DFT results

Q: What does PET-MAD-S 1.6+D3(BJ) (machine-learned potential) give for wurtzite aluminium antimonide ((10-10) biaxial strain, ε = -0.75%)?
A: The E$_{strain}$ is 1.017 meV per atom and the mean in-plane stress σ$_{∥}$ (positive = tensile) is -0.776 GPa.

Task: estimate the DFT (PBE) result for WO$_{2}$Se in No. 123.
Answer: density ρ 6.657 g/cm3, average distance from each atom to its closest neighbor 2.062 Å, lattice parameter a 3.811 Å, lattice parameter c 5.064 Å and mean bond length between the Se site and its 2 nearest neighbours 2.532 Å

Experiment gives unstrained LiO (P63/mmc) a volume of 8.37 Å³/atom (diffraction).
Q: What does PET-OMat-S (machine-learned potential) give for hexagonal LiO in P63/mmc (+0.8% uniaxial strain along [11-20])?
A: The mean atomic volume is 8.3 A^3/atom.

Q: What does PET-MAD-S 1.6 (machine-learned potential) give for Si$_{2}$CGe in No. 8?
A: The mean atomic volume is 14.8 A^3/atom.

Task: estimate the DFT (PBEsol) result for wurtzite zinc monosulfide in No. 186.
Answer: energy relative to zinc blende 2.76 meV per atom

Task: estimate the DFT (PBE) result for MoVN$_{2}$ in No. 123 (remark: doubtful: it includes the strain energy of another functional's geometry).
Answer: formation enthalpy -0.46 eV/atom

Task: estimate the r2SCAN meta-GGA result for Bi$_{2}$RuFeO$_{6}$ in No. 12.
Answer: net magnetic moment μ 0.60 μB/atom

Q: What does DFT (PBEsol) give for PdCoOS in No. 160 ((11-20) plane strained biaxially by +2%, remaining dimensions unchanged) (remark: doubtful)?
A: The density of electronic states g(E) within roughly 0.2 eV on either side of the Fermi level is 0.461 states/eV per atom.

Q: What does DFT (PBEsol) give for a 2D slab of SnGeBi$_{4}$Te$_{8}$ (remark: doubtful: the gap is so narrow that the bands may be crossed or inverted)?
A: The theoretical minimum direct energy gap is 0.378 eV.

Q: What does DFT-LDA give for 2H-Si$_{0.5}$Ge$_{0.5}$?
A: The longitudinal sound speed in the polycrystalline material is 6.419 km s⁻¹, the transverse elastic wave velocity in the polycrystal is 3.880 km s⁻¹ and the Debye temperature Θ$_{D}$ from the average sound velocity is 466.1 K.

Q: What does rigid-ion Morse (force field) give for ZrTiO4 in Cmmm (+0.75% uniaxial strain along [010])?
A: The E$_{strain}$ is 1.033 meV per atom and the longitudinal stress in uniaxial tension (+) or compression (−) is 3.787 GPa.

Task: estimate the DFT (PBE) result for NbWSSe$_{3}$ in No. 156 ((0001) biaxial strain, ε = +2%).
Answer: theoretical E$_{g}$ 0.00 eV

Task: estimate the SevenNet-0 (machine-learned potential) result for CoVSe$_{4}$ in No. 65.
Answer: mean atomic volume 19.3 A^3/atom

Task: estimate the mBJ result for ScGaAl$_{4}$N$_{6}$ in No. 8.
Answer: theoretical minimum direct energy gap 4.561 eV

Task: estimate the SevenNet-0 (machine-learned potential) result for Pb$_{2}$BiNbO$_{6}$ in No. 25 (remark: without LO-TO splitting).
Answer: ω$_{max}$(Γ) 798 cm⁻¹

Task: estimate the DFT (PBEsol) result for Bi$_{2}$FeAlO$_{6}$ in No. 146 ((0001) biaxial strain, ε = -2%) (remark: not the ground state).
Answer: strain along the (0001) plane normal 1.470 %

Task: estimate the SevenNet-0 (machine-learned potential) result for ordered RbBa$_{1.5}$Sr$_{1.5}$ in No. 160.
Answer: formation enthalpy 0.11 eV/atom

In experiments on LaFeO3 (orthorhombic perovskite, Pnma), the saturation moment per atom is 0.0088 μB (single crystal, in a saturating field, weak ferromagnetic moment of canted antiferromagnet).
Q: What does DFT (PBEsol) give for LaFeO$_{3}$ (lanthanum iron oxide) in No. 167?
A: The net magnetic moment μ is 0.58 μB/atom.

Task: estimate the HSE06 hybrid DFT result for Y$_{2}$Sc$_{3}$AlN$_{6}$ in No. 8.
Answer: theoretical E$_{g}$ 1.34 eV

Task: estimate the rev-vdW-DF2 result for Pb$_{2}$InVO$_{6}$ in No. 25 ((001) biaxial strain, ε = -1%).
Answer: E$_{strain}$ 1.648 meV per atom and mean in-plane stress σ$_{∥}$ (positive = tensile) -1.628 GPa

Task: estimate the PBE+U result for MgMnCr$_{4}$O$_{8}$ in No. 119.
Answer: max. atomic spin moment m$_{s}$ 4.560 μ_B

In experiments on MoSi2 (tetragonal, I4/mmm), the bulk modulus is 188.7 GPa (298 K, sample density 5.966 g/cm3, about 95% dense).
Q: What does WC give for β-moly disilicide?
A: The B$_{0}$ is 213 GPa.

Q: What does DFT (PBE) give for CsLiTaNbO$_{6}$ in No. 160?
A: The orientationally averaged effective hole mass (harmonic average) is 1.681 m0.

Task: estimate the SCAN result for K$_{2}$WAuF$_{6}$ in No. 225 (remark: doubtful: a missing or small moment may come from starting with too little spin, or none).
Answer: theoretical E$_{g}$ 0.00 eV